DFT results

Calculations on Ce1 Cr2 N1 Si2 (space group No. 123) with DFT (PBE) yield a largest atomic moment of 0.88 μB, a magnetisation of 0.00 T, a size of the spin polarisation at Fermi level of 0.0 % and a lead of parallel spins over the best other order of -33 meV per magnetic atom.
With r²SCAN+rVV10, we obtain for C1 Eu1 O3 (space group No. 155) a largest atomic moment of 6.74 μB, a magnetisation of 1.16 T and a lead of parallel spins over the best other order of 3 meV per magnetic atom.
Calculations on As1 Cl6 Cs2 Tl1 (space group No. 225) with HSE06 hybrid DFT yield a calculated least direct gap of 2.05 eV.
With HSE06 hybrid DFT, we obtain for Ag3 Nb1 S1 Se3 (space group No. 160) a calculated band gap of 2.20 eV.
Calculations on Be2 O5 Sr3 (space group No. 14) with HSE06 hybrid DFT yield a calculated least direct gap of 5.43 eV, a density of 4.27 g/cm³ and an energy above competing phases of -2 meV/atom.
Measurements on Sr1 Zn2 (Imma) find a volume of 24.28 Å³/atom (diffraction). Calculations on Sr1 Zn2 (space group No. 74) with DFT (PBE) yield a volume of 24.2 Å³ per atom.
With optB86b-vdW, we obtain for F8 Hg1 Sn1 (space group No. 65) an energy above competing phases of 30 meV/atom.
With r²SCAN+rVV10, we obtain for K1 S2 Sc1 (space group No. 166) an energy of formation of -2.06 eV per atom.
Experiment gives Br1 Hg1 I1 (alloy, Cmc21) a band gap of 2.7 eV (approximate absorption edge from UV-vis diffuse reflectance). Calculations on Br1 Hg1 I1 (space group No. 36) with G0W0 with spin-orbit coupling yield a calculated band gap of 3.42 eV.
With DFT (PBE), we obtain for Ca1 Mg2 Tb2 (space group No. 139) (remark: 4f moments left out) a net moment of 0.00 μB per atom.
With r2SCAN meta-GGA, we obtain for wülfingite (Zn(OH)$_{2}$) a calculated least direct gap of 3.43 eV.
With r2SCAN meta-GGA, we obtain for CoNiAl6 (space group Pmc21) an energy of formation of -0.38 eV per atom.
Calculations on Cl4 Mn1 Na2 (space group No. 55) with r2SCAN meta-GGA yield a calculated band gap of 3.63 eV.
With DFT (PBE), we obtain for K2PbO3 (space group Cmc21) a density of 4.74 g/cm³, an energy above competing phases of -39 meV/atom and a cohesive energy of 3.57 eV/atom.
In the lab, As4 S1 (duranusite, Pmna) shows a density of 4.5 g/cm³ (calculated density). Calculations on As4 S1 (space group No. 63) with r2SCAN meta-GGA yield a density of 3.99 g/cm³, an energy above competing phases of 40 meV/atom and a cohesive energy of 2.91 eV/atom.
Calculations on NaAl2F7 (space group Pmmn) with r²SCAN+rVV10 yield an energy of formation of -3.66 eV per atom.
Calculations on Bi2 Mg1 Ni2 Zr1 (space group No. 115) with r2SCAN meta-GGA yield an energy of formation of -0.41 eV per atom.
With r2SCAN meta-GGA, we obtain for Cs2Be2(SO4)3 (space group Cm) a density of 3.05 g/cm³, an energy above competing phases of 44 meV/atom and a cohesive energy of 4.69 eV/atom.
With r2SCAN meta-GGA, we obtain for Li2SiN2 (space group P42/nmc) a net moment of 0.00 μB per atom.
Experiment gives Ag1 Te1 Tl1 (Pnma) a formation enthalpy of -64 kJ/mol (at 298 K, by electromotive force measurements). Calculations on Ag1 Te1 Tl1 (space group No. 216) with DFT (PBEsol) yield an energy of formation of -0.10 eV per atom.
Calculations on In1 K1 S4 Sc2 (space group No. 10) with r²SCAN+rVV10 yield an energy of formation of -1.79 eV per atom.
With r2SCAN meta-GGA, we obtain for NiPd (space group R-3m) a volume of 13.1 Å³ per atom.
When Cr1 I2 (phase not stated) is measured, the formation enthalpy is -0.5421 eV/atom (298 K). Calculations on Cr1 I2 (space group No. 71) with r²SCAN+rVV10 yield an energy of formation of -0.49 eV per atom.
With r2SCAN meta-GGA, we obtain for K1 Mg2 O4 Yb1 (space group No. 123) a largest atomic moment of 0.86 μB, a magnetisation of 0.00 T and a lead of parallel spins over the best other order of -5 meV per magnetic atom.
With r²SCAN+D3, we obtain for Cl1 Cu1 S3 Sc2 (space group No. 166) an energy of formation of -1.82 eV per atom.
Calculations on B6 N4 O4 Sn1 (space group No. 5) with r2SCAN meta-GGA yield an energy of formation of -1.72 eV per atom.
Calculations on α-HgS (space group P3121) with r2SCAN meta-GGA yield a net moment of 0.00 μB per atom.
Calculations on K2 Pd1 Sb2 (space group No. 63) with r2SCAN meta-GGA yield an energy of formation of -0.46 eV per atom.
Calculations on Ag3 Rb1 S2 (space group No. 164) with r2SCAN meta-GGA yield a net moment of 0.00 μB per atom.
Calculations on Ge3 Ni2 Si1 Y3 (space group No. 109) with r2SCAN meta-GGA yield a net moment of 0.00 μB per atom.
Calculations on cubic double perovskite Ba$_{2}$ScOsO$_{6}$ with DFT (PBE) yield a volume of 13.8 Å³ per atom.
With r²SCAN+U, we obtain for F6 Ni1 Rb2 Sc1 (space group No. 139) an energy of formation of -3.16 eV per atom.